Simulation summary

Within LDA, Al2ScYN4 (space group R3m) (under biaxial strain of -2.4% in the (10-10) plane) (remark: doubtful: the gap is so narrow that the bands may be crossed or inverted) is found to have a theoretical band gap of 0.09 eV. Within PBEsol, AuAgBa2Sb2 (space group Pc) is found to have a volume of 30.4 Å³ per atom. Lu3Zr2N4 (space group P-3m1) was studied in r2SCAN, where its resistivity at 300 K equals 59.5 μΩ cm. Within HSE06, Zn3Mg3S2Te3Se (space group Cm) is found to have a theoretical smallest direct gap of 2.447 eV. Within mBEEF, TaTiN2 (space group Pmma) is found to have a density of states within about 0.2 eV of the Fermi level of 0.438 states/eV per atom. Within LDA, CdZnBeS2Se (space group P21) is found to have a volume of 19.3 Å³ per atom. Within PBEsol+DMFT, ScMnAsO (space group P4/nmm) (-0.5% biaxial strain in the (001) plane) is found to have a largest lasting moment of a d shell in the paramagnet of 3.149 μB and a largest instantaneous moment of a d shell of 3.407 μB. Experiment gives PtV (P4/mmm) a volume of 14.08 Å³/atom (diffraction). Within SCAN, PtV (space group P4/mmm) is found to have a volume of 13.6 Å³ per atom.